Simulation summary

| formula | symmetry | expt. | theory | result |
|---|---|---|---|---|
| α-antimony dioxide | - | volume 12.81 Å³/atom (diffraction) | LAK | V/N 13 Å³ per atom |
| SrGa₂O₄ (strontium gallate) | P2₁/c | static permittivity 9.2 (ceramic, microwave frequency, sintered at 1275 C) | PBE+D3 | εs 11 |
| NaAsS₂ | P2₁/c | volume 23.13 Å³/atom (diffraction) | revPBE+D3 | V/N 21 Å³ per atom |
| w-indium mononitride | - | C12 104 GPa (wurtzite, 300 K); InN (P63mc): C11 225 GPa (film, grazing-incidence inelastic x-ray scattering), C13 108 GPa (film, grazing-incidence inelastic x-ray scattering) | DFT (LDA) | isotropic modulus of rigidity 56.8 GPa; effective isotropic Young modulus Y 151 GPa; isotropic Poisson's ratio 0.328; elastic stiffness coefficient c11 230 GPa; elastic stiffness coefficient c12 116 GPa; elastic stiffness coefficient c13 97.2 GPa |